PBEsol run on Mg2Hg6S5Se3 [P3m1], -1.2% biaxial strain in the (11-20) plane finished: volume = 25.8 Å³/atom
PET-OMat-S+D3(BJ) (machine-learned potential) run on Cd5Mg2S6Se [R3m, #160] finished: volume = 24.8 Å³/atom
CHGNet 0.3.0 (machine-learned potential) run on MgMnF6 [R-3, #148], at p = 10 GPa finished: volume = 10.2 Å³/atom
LDA run on Sc2TiZnN [P4/mmm] finished: volume = 15.0 Å³/atom
r2SCAN run on Fe2TeS6 [P4_2/mnm, #136] finished: volume = 19.6 Å³/atom
PBEsol run on CuAg2In2 [P-3m1] finished: volume = 19.1 Å³/atom
PBEsol run on MnNiSi [P6_3/mmc, #194], at p = 3 GPa finished: volume = 10.9 Å³/atom
PBEsol run on BaSiV2O8 [P-3m1] finished: volume = 14.1 Å³/atom
PBEsol run on ZrHf2Zn3 [P4/mmm, #123] finished: volume = 17.5 Å³/atom
MACE-MPA-0 (machine-learned potential) run on Ti3MoN4 [R-3m, #166], +3% biaxial strain parallel to (0001) finished: volume = 10.0 Å³/atom
r2SCAN run on CuZnGa2 [Cmcm, #63], -3% biaxial strain parallel to (010) finished: volume = 14.8 Å³/atom
PBEsol run on In3GaAl2As6 [Cm, #8], -1.2% biaxial strain parallel to (001) finished: volume = 25.0 Å³/atom
r2SCAN+rVV10 run on HfPtS3Te [P3m1], +4.5% uniaxial strain along [0001] finished: volume = 23.8 Å³/atom
PBEsol run on CoNiCuAl2 [P3m1, #156], at p = 3 GPa finished: volume = 12.7 Å³/atom
HISS run on Pb2CdSnSe4 [R-3m] finished: volume = 26.9 Å³/atom
PET-OMat-S (machine-learned potential) run on Hf2CN [C2/m, #12] finished: volume = 12.1 Å³/atom
SCAN+rVV10 run on carbon disulfide [Cmce, #64], at p = 0.5 GPa finished: volume = 23.6 Å³/atom
PBEsol run on RbAg3I6 [Cmmm, #65], at p = 1.5 GPa finished: volume = 33.7 Å³/atom
PBEsol run on Mg4S2SeTe [P4/mmm, #123] finished: volume = 20.4 Å³/atom
r2SCAN run on CaLaY2Te4 [Imma], Imma order with 62% unlike pairs finished: volume = 31.3 Å³/atom
HSE06 run on Ga2NSb [P3m1, #156] finished: volume = 18.7 Å³/atom
r2SCAN run on Hg3ZnTe4 [Pc] finished: volume = 33.7 Å³/atom
PBEsol run on Ni2AgS4 [Fd-3m, #227] finished: volume = 16.4 Å³/atom
SevenNet-0+D3(BJ) (machine-learned potential) run on dimorphite (tetraarsenic trisulfide) [Pnma, #62], +1% biaxial strain parallel to (001) (remark: doubtful: it relaxed to a cell whose proportions differ from the given one's by over 8%) finished: volume = 24.4 Å³/atom; vs measured: unstrained As4S3 (Pnma): volume 26.28 Å³/atom (diffraction)